First-principles data

When RbBr (Fm-3m) is measured, the static permittivity is 5 (rock salt). PBE0 gives rock-salt RbBr (Fm-3m) a static dielectric constant κ of 5.3.
Experimentally, InSb (F-43m) has a C44 of 30.2 GPa (ZnS type, single crystal, adiabatic). PBE0 predicts that zinc-blende InSb (F-43m, No. 216) has a C33 of 67.0 GPa, a C44 of 31.5 GPa and a C66 of 31.5 GPa.
Experiment gives CdO (Fm-3m) a static permittivity of 21.9 (cubic). HSE06 gives CdO (Fm-3m, No. 225) a static dielectric constant κ of 18.6.
optB88-vdW gives orthorhombic SrBi2Nb2O9 an E_f of -2.55 eV/atom.
In experiments on CdSnAs2 (I-42d), the Young's modulus is 75.3 GPa. r2SCAN0 gives chalcopyrite CdSnAs2 (I-42d) a modulus of elasticity in shear (isotropic) of 29.4 GPa, an isotropic modulus of elasticity E of 76.0 GPa, a Poisson coefficient ν in the isotropic approximation of 0.291, a C11 of 86.9 GPa, a C12 of 47.3 GPa and a C13 of 48.5 GPa.
As measured, CoSb3 (Im-3) has a highest zone-centre phonon of 275 cm⁻¹ (skutterudite, highest infrared-active F_u mode, far-infrared spectroscopy). HSEsol predicts that CoSb3 (Im-3) (remark: without LO-TO splitting) has a highest phonon wavenumber at q = 0 (without LO–TO splitting) of 293 1/cm.
PBE+D3 gives type-II clathrate Na3Si17 a V/N of 19.6 Å^3/atom.
rev-vdW-DF2 predicts that matlockite-type SrClF (P4/nmm, No. 129) has a calculated energy band gap of 5.84 eV.
When GeS (Pnma) is measured, the refractive index is 3.267 (at 589 nm). BLYP predicts that orthorhombic GeS (Pnma) (remark: it relaxed far from the starting structure; of the electrons alone, at long wavelengths) has an index of refraction (n) of 1.89 and an optical anisotropy Δn of 0.830.
Experiment gives BaF2 (Fm-3m) a bulk modulus of 58.1 GPa (adiabatic). PBEsol gives cubic BaF2 (Fm-3m, No. 225) a bulk modulus K of 62 GPa.
r2SCAN+rVV10 predicts that pyrophanite (MnTiO3) (R-3, No. 148) has an energy of cohesion of 6.26 eV/atom.
r²SCAN predicts that CaMg2Bi2 (P-3m1, No. 164) has an E_f of -0.71 eV/atom.
HSE06+D3 gives Na2Mg(CO3)2 (R-3) a calculated energy band gap of 6.67 eV.
When Be3Mn4Si3O12S (P-43n) is measured, the volume is 12.14 Å³/atom (diffraction). PBEsol gives Be3Mn4Si3O12S (P-43n) a V/N of 12.1 Å^3/atom.
Measurements on Tl2SnS3 (C2/m) find a band gap of 1.44 eV (indirect). DD-r2SCANH with spin-orbit coupling predicts that Tl2SnS3 (C2/m, No. 12) (geometry optimized at the r²SCAN+rVV10 level) has a calculated energy band gap of 1.45 eV.
Experiment gives CsCl (Pm-3m) a C44 of 8.07 GPa. PBE0 gives B2 CsCl a C33 of 34.6 GPa, a C44 of 6.1 GPa and a C66 of 6.1 GPa.